Calculated properties

trigonal CdSiMoO$_{6}$ (P312, No. 149), +3.6% uniaxial strain parallel to [1$\bar{1}$00] by HSE06@PBE => theoretical smallest direct gap 3.882 eV
rhombohedral GeSi$_{4}$C$_{5}$ (R3m, No. 160) by GFN1-xTB (tight binding) => hole mass (harmonic mean over directions) 0.850 m_e
monoclinic Hf$_{4}$SSe$_{7}$ (Cm, No. 8), (100)-plane biaxial strain: -1.2% by PBE+D3(BJ) => energy relative to the unstrained cell 3.756 meV/atom, mean in-plane stress, positive in tension -1.822 GPa
rhombohedral LiGaSe$_{2}$ (lithium gallium diselenide) (R3m, No. 160), [1$\bar{1}$00], [0001] shear strain component = +2.4% by GGA-PBE => theoretical band gap 0.00 eV [experiment: unstrained LiGaSe2 (Pna21): band gap 3.57 eV]
CuAu-ordered AlGaAs2 (P-4m2), +1% uniaxial strain along [100], other dimensions held by PET-OMAD-S+D3(BJ) (machine-learned potential) => energy relative to the unstrained cell 0.884 meV/atom, uniaxial stress, positive in tension 1.260 GPa
NiPt3Si4 (Pm), +2% biaxial strain in the (100) plane by GGA-PBE => lattice constant a 5.411 Å, lattice constant b 3.641 Å, lattice constant c 6.067 Å, density 10.51 g/cm³, mean distance to the nearest neighbour 2.406 Å, shortest distance from Ni to its first shell of neighbours 2.390 Å
rhombohedral Bi$_{2}$RuFeO$_{6}$ (R3, No. 146), (0001)-plane biaxial strain: -3% by GGA-PBE (remark: doubtful) => density of states within about 0.2 eV of the Fermi level 0.670 states/eV per atom, spin polarisation near the Fermi level 37.79 %
PbSb2O6-type SrSb2O6 (P-31m), -3.6% biaxial strain in the (0001) plane by RPBE => energy relative to the unstrained cell 33.39 meV/atom, mean in-plane stress, positive in tension -9.645 GPa
Ba2LaO6Ru (R-3) by RPBE (remark: not the ground state) => magnetic moment 0.30 μB/atom
rhombohedral ScNbO$_{2}$ (R$\bar{3}$m, No. 166) by GGA-PBEsol => theoretical band gap 0.00 eV
demicheleite-(Cl) (bismuth thiochloride) by r2SCAN+D4 => theoretical band gap 2.10 eV [experiment: band gap 1.89 eV (experimental value quoted from Springer Materials)]
trigonal Ge$_{2}$Ga$_{2}$Se$_{5}$ (P$\bar{3}$m1, No. 164) by rev-vdW-DF2 => density 5.675 g/cm³, mean distance to the nearest neighbour 2.641 Å, lattice constant a 3.824 Å, lattice constant c 15.70 Å, mean distance from the Se site to its first shell of neighbours 2.720 Å